Calculated properties

Mg₄ZnO₅ (space group Immm), under 2 GPa by WC => volume 9.5 Å^3/atom
Sr₂LaFeO₆ (space group Fm3̄m) by PBEsol (remark: not the ground state) => volume 13.9 Å^3/atom
SnPbTi2O6 (space group P4mm) by PBEsol => volume 13.0 Å^3/atom
ZnAlBO4 (space group I-4), -0.8% biaxial strain in the (001) plane by vdW-DF-cx => volume 10.2 Å^3/atom
BiSbO₄ (space group Cm) by r²SCAN+D3(BJ) => volume 14.9 Å^3/atom; vs lab value: BiSbO4 (C2/c): volume = 12.86 Å³/atom (293 K, diffraction)
Sr4ZnTl (space group P4/mmm) by HSE12s => volume 40.5 Å^3/atom
perovskite Ti₃AlC by PBEsol => volume 14.2 Å^3/atom
Ca₃ZnO₄ (space group Cmmm) by r2SCAN => volume 12.7 Å^3/atom
Ta₃Pd (space group Pm3̄n) by rev-vdW-DF2 => volume 17.2 Å^3/atom
Mg₂Zn₂SSe₃ (space group P3m1) by PBEsol => volume 23.3 Å^3/atom
YRuIr (space group Imma), -1.5% biaxial strain parallel to (001) by r2SCAN => volume 17.6 Å^3/atom
Cs₂AgSb (space group Cmcm) by Hartree-Fock => volume 51.1 Å^3/atom
zinc blende BeS by r2SCAN => volume 14.4 Å^3/atom
SrTiF₅ (space group C2/c) by r2SCAN => volume 16.5 Å^3/atom
Cs₂ThCl₄I₂ (space group C2/m) by r2SCAN => volume 40.1 Å^3/atom
Mg2Hg4SeS5 (space group Cm) by PET-OMAD-S (machine-learned potential) => volume 24.8 Å^3/atom